With r2SCANh, we obtain for scheelite-type PbWO4 in I41/a (remark: without LO-TO splitting) a maximum zone-center phonon frequency (no LO-TO splitting) of 936 cm-1. Experiment gives it a highest zone-centre phonon of 906 cm⁻¹ (scheelite, 300 K, Raman scattering).

With DFT-r2SCAN, we obtain for Ba₃Zn₇O₁₀ in Cmc2₁, #36 (remark: without LO-TO splitting) a maximum zone-center phonon frequency (no LO-TO splitting) of 662 cm-1.

With r2SCAN+rVV10, we obtain for Ag₂HgSiTe₂Se₂ in C2, #5 (remark: without LO-TO splitting) a maximum zone-center phonon frequency (no LO-TO splitting) of 413 cm-1.

With DFT-r2SCAN, we obtain for PbHfO3 in R3c (remark: without LO-TO splitting) a maximum zone-center phonon frequency (no LO-TO splitting) of 807 cm-1.

Calculations on ZnSiO3 in Pnma with PBE0 (remark: without LO-TO splitting) yield a maximum zone-center phonon frequency (no LO-TO splitting) of 856 cm-1.

Calculations on V₂Mo₃O₁₄ in P2/c, #13 with r2SCAN+U (remark: without LO-TO splitting) yield a maximum zone-center phonon frequency (no LO-TO splitting) of 1021 cm-1.

Calculations on Ti2WO7 in C2/m with r2SCAN+U (remark: without LO-TO splitting) yield a maximum zone-center phonon frequency (no LO-TO splitting) of 1065 cm-1.

With r2SCAN+U, we obtain for Ba₂VWO₆ in Fm3̄m, #225 (remark: without LO-TO splitting) a maximum zone-center phonon frequency (no LO-TO splitting) of 731 cm-1.

With DFT-r2SCAN, we obtain for TmY₇Ac₈O₂₄ in P1, #1 (remark: without LO-TO splitting) a maximum zone-center phonon frequency (no LO-TO splitting) of 598 cm-1.

Calculations on Fe₂WO₆ in P4₂/mnm, #136 with r2SCAN+U (remark: without LO-TO splitting) yield a maximum zone-center phonon frequency (no LO-TO splitting) of 851 cm-1.

With DFT-r2SCAN, we obtain for Sr₃Mn₂O₇ in I4/mmm, #139 (remark: without LO-TO splitting) a maximum zone-center phonon frequency (no LO-TO splitting) of 651 cm-1.

Calculations on CaCdTi₂O₆ in P2₁/m, #11 with r2SCANh (remark: without LO-TO splitting) yield a maximum zone-center phonon frequency (no LO-TO splitting) of 817 cm-1.